DFT-PBEsol predicts that B19 TiPd (-1% uniaxial strain along [001]) has a cell volume per atom of 15.0 Å3/atom. Experimentally, unstrained TiPd (Pm-3m) has a volume of 16.08 Å³/atom (diffraction).

DFT-HSE06 predicts that TiWAs2 [Pmc21] has a DOS within ~0.2 eV of EF of 0.269 states/eV per atom.

WC gives MgCdBe2Se4 [P3m1] an E_f of -0.76 eV atom⁻¹.

r2SCAN+rVV10 predicts that TiMo3Se2Te6 [P3m1] has a cell volume per atom of 24.9 Å3/atom.

PBEsol+SOC gives Gd2CN2O2 [P-3m1] a net magnetization of 1.99 μB per atom.

r2SCAN+D3(BJ) predicts that TlOBr [Pmmn] (on the lattice of TlOCl) has a shear modulus (VRH average) of 18.56 GPa, a VRH-averaged elastic modulus E of 50.54 GPa and a Poisson's ratio (Voigt–Reuss–Hill average) of 0.362.

DFT-r2SCAN gives BaSrGa2F10 [C2] a cell volume per atom of 16.5 Å3/atom.

DFT-PBEsol predicts that Sr3In2Cu2O5Se2 [I4/mmm] (remark: doubtful: the gap is so narrow that the bands may be inverted) has a mh* (harmonic average over directions) of 0.304 mₑ.